First-principles data

| Formula | Space group | System | observed | Functional | Remark | Result |
|---|---|---|---|---|---|---|
| CaLa₂PbO₆ | R-3 | - | - | DFT (r2SCAN) | - | effective mass of electrons 0.71 mₑ |
| 87R-SiC | - | +2.4% biaxial strain parallel to (0001) | unstrained SiC (R3m): volume 10.34 Å³/atom (diffraction) | DFT-PBEsol | - | cell volume per atom 10.8 A^3/atom |
| InGa₂ | I4/mmm | uniaxially strained by +1% along [100] | - | hybrid DFT (HSE06) | doubtful: the k-mesh, or the interpolation on it, may be too coarse | electronic density of states near the Fermi level (within about 0.2 eV) 0.311 states/eV per atom; Fermi velocity averaged over the Fermi surface 13.16 10⁵ m/s |
| SnSiTe₃ | P-31m | - | - | hybrid DFT (HSE06) | - | calculated band gap Eg 0.00 eV |